DFT results

cesium rhodium sulfide (CsRh3S4) in P6/mmm by r2SCAN+rVV10 -> calculated band gap 0.0 eV
RbYW2O8 in P4/nnc by HSE06 -> calculated band gap 6.1 eV
sodium yttrium cadmium oxide (NaYCdO3) in C2/m by r2SCAN+rVV10 -> calculated band gap 2.8 eV
cesium palladium carbide (Cs2PdC2) in P-3m1 by HSE06 -> calculated band gap 2.6 eV
RbOH in I4/m by r2SCAN -> calculated band gap 4.8 eV
SrB2O3F2 in P31m by r2SCAN -> calculated band gap 8.1 eV
Nb6O12I7 in C2/m by HSE06 -> calculated band gap 1.7 eV
TeO2 in P-421m by r2SCAN+D4 -> calculated band gap 3.2 eV; vs lab value: TeO2 (α, P41212): optical gap = 3.75 eV
BaFeNiAs2 in I-4m2 by r2SCAN -> calculated band gap 0.0 eV
Ag2LaBS4 in I-42m by HSE06 -> calculated band gap 1.0 eV
Rb2PbZnF6 in Fm-3m by HSE06 -> calculated band gap 5.5 eV
yttrium copper selenide (YCuSe2) in P3m1 by DD-r2SCANH with spin-orbit coupling -> calculated band gap 2.0 eV
BePdF6 in P4/n by HSE06 -> calculated band gap 2.7 eV
strontium cobalt copper phosphide (SrCoCuP2) in P4/nmm by r2SCAN -> calculated band gap 0.0 eV
FeLi2SiO4 in P2/c by r2SCAN+U -> calculated band gap 3.5 eV
CdSb2O6 in P-31m by r2SCAN -> calculated band gap 2.4 eV; vs lab value: band gap = 3.48 eV (powder, diffuse reflectance)
potassium arsenide (K5As2) in R-3m by HSE06 -> calculated band gap 0.4 eV
NbRh intermetallic in P2/m by r2SCAN -> calculated band gap 0.0 eV; vs lab value: NbRh (L1_0, P4/mmm): band gap = 0 eV (a metal, no gap)
Cs2GeI2Br2 in I4/mmm by r2SCAN+rVV10 -> calculated band gap 1.4 eV
cesium lanthanum copper selenide (CsLa2CuSe6) in C2/c by HSE06 -> calculated band gap 1.5 eV
TlB3O6 in C2 by HSE06 -> calculated band gap 3.4 eV
Bi2GeTe4 in R-3m by HSE06 -> calculated band gap 1.1 eV; vs lab value: band gap = 0.18 eV
B3P in R-3m by DD-r2SCANH -> calculated band gap 4.5 eV
europium rhodium carbide (EuRhC2) in Amm2 by r2SCAN -> calculated band gap 0.0 eV